DFT results

PBE predicts that Sc2TaNbN4 (#187) (ordered P-6m2 structure with 20% unlike-atom pairs) has a density of states N(E) averaged over approximately E_F ± 0.4 eV of 0.301 states/eV per atom and a ΔE relative to the P-6m2 ordered structure (40% unlike pairs) of 179.9 meV per atom.
MACE-MPA-0 (machine-learned potential) gives CoFe2Pt4Ni5 (#25) an atomic volume of 12.9 A^3/atom.
BLYP predicts that a 2D form of VOBr has a net magnetization of 0.67 Bohr magnetons per atom.
GFN1-xTB (tight binding) gives AgC12 (#191) a density of states N(E) averaged over approximately E_F ± 0.4 eV of 0.187 states/eV per atom.
PBE predicts that DyMn4Al8 (#139) has a lattice parameter a of 8.832 angstrom and a c lattice constant of 5.028 angstrom. When DyMn4Al8 (I4/mmm) is measured, a = 8.854, c = 5.099 Å (diffraction).
PET-MAD-S 1.6 (machine-learned potential) gives Pd4Al3Ga (#146) a second-order elastic constant C44 of 63.09 GPa, a ν (Hill average) of 0.305, a polycrystalline longitudinal sound velocity of 5.212 km/s, a shear sound speed (polycrystalline) of 2.761 km/s and a Debye characteristic temperature from elastic data of 376.8 K.
GW (G0W0@PBE) gives Al2AsSb (R3m) a theoretical band gap of 1.15 eV.
PET-OMAD-S (machine-learned potential) gives MgCu3S2Se2 (#156) (remark: without LO-TO splitting) a highest-frequency Γ mode without LO–TO splitting of 307 cm^-1.
PET-OMat-S (machine-learned potential) gives Fe2Co3Ag3 (P4mm) (+1.5% uniaxial strain along [001]) an atomic volume of 13.9 A^3/atom.
LDA gives a 2D form of InGaTe2 (remark: doubtful) an ionization potential of 5.50 eV.
PBE gives spinel MgRh2O4 (Fd-3m) (remark: without LO-TO splitting) a highest-frequency Γ mode without LO–TO splitting of 591 cm^-1.
optB88-vdW gives Ti4Ru5Ni (#123) (remark: doubtful: it includes the strain energy of another functional's geometry) a heat of formation of -0.55 eV/atom.
PET-OMat-S (machine-learned potential) predicts that InGa4P5 (#160) (remark: without LO-TO splitting) has a highest-frequency Γ mode without LO–TO splitting of 372 cm^-1.
PBE predicts that Ta3WMo4N4 (#99) (under biaxial strain of +1.5% in the (001) plane, other dimensions fixed) has a density of states N(E) averaged over approximately E_F ± 0.4 eV of 0.334 states/eV per atom.
PBE predicts that Ga4AlPAs4 (R3m) has an atomic volume of 23.4 A^3/atom.
r²SCAN gives alpha-Ga2O3 (remark: doubtful: it includes the strain energy of another functional's geometry) a heat of formation of -2.10 eV/atom. In experiments on Ga2O3 (C2/m), the formation enthalpy is -1080 kJ/mol (298 K).
HSE06@PBE predicts that zinc-blende ZnS has a theoretical band gap of 3.31 eV. Measurements on it find a band gap of 3.84 eV (β, zincblende).
HSE06@PBE predicts that HInO2 (Pa-3) (started as P213) has a theoretical smallest valence-to-conduction band gap at the same k-point of 3.491 eV. Measurements on HInO2 (Pmn21) find an optical gap of 3.7 eV (at an unstated temperature, by diffuse reflectance, on a powder).
HSE03 predicts that SrHfO3 (#74) has a theoretical band gap of 5.33 eV. When SrHfO3 (cubic perovskite, Pm-3m) is measured, the band gap is 6.1 eV.
GW (G0W0@PBE) gives Mg3SeTe2 (#156) (-1% equibiaxial strain in (0001)) a theoretical smallest valence-to-conduction band gap at the same k-point of 3.061 eV.
r²SCAN predicts that CuAl3 (#221) has a heat of formation of -0.03 eV/atom.
HSE06@PBE predicts that InAl2Sb3 (#8) has a theoretical band gap of 1.06 eV.
r2SCAN+D3(BJ) predicts that W3NbS4Te4 (#6) has an average of the 2 shortest interatomic distances from the Nb site of 2.411 angstrom.
PBE+D3 gives Al3PAsSb (Imm2) a heat of formation of -0.39 eV/atom.
GW (G0W0@PBE) gives SnS (#62) (-1% axial strain in the [001] direction) a theoretical band gap of 0.83 eV. Experimentally, unstrained SnS (orthorhombic, Pnma) has a band gap of 1.1 eV (approximate).
r²SCAN gives LiMnPO4 (Pnma) (+3% uniaxial strain along [001], other dimensions held) (remark: not the ground state) a theoretical band gap of 3.08 eV.
PBE gives 3C-SiC a heat of formation of -0.27 eV/atom. In the lab, SiC (F-43m) shows a formation enthalpy of -65.3 kJ/mol, or -0.338 eV/atom (cubic, beta, 298.15 K).
PBEsol gives GaAl7As4Sb4 (#8) a hole effective mass (harmonic mean over directions) of 0.192 m_0.
CHGNet 0.3.0 (machine-learned potential) gives InAsNi2O6 (#146) a second-order elastic constant C44 of 48.04 GPa, a ν (Hill average) of 0.335, a polycrystalline longitudinal sound velocity of 5.639 km/s, a shear sound speed (polycrystalline) of 2.810 km/s and a Debye characteristic temperature from elastic data of 425.5 K.
PBEsol predicts that Sn4S5Se3 (#8) (-1.5% equibiaxial strain in (001)) has a hole effective mass (harmonic mean over directions) of 0.566 m_0, a strain energy of 3.348 meV per atom and a mean biaxial stress (tension positive) of -1.462 GPa.
PBEsol predicts that α-quartz SiO2 has an atomic volume of 12.8 A^3/atom. In experiments on it, the volume is 12.62 Å³/atom (diffraction).
r2SCAN+D3(BJ)-ATM predicts that TaIrO4 (#14) (under an applied pressure of 15 GPa) has an atomic volume of 9.8 A^3/atom.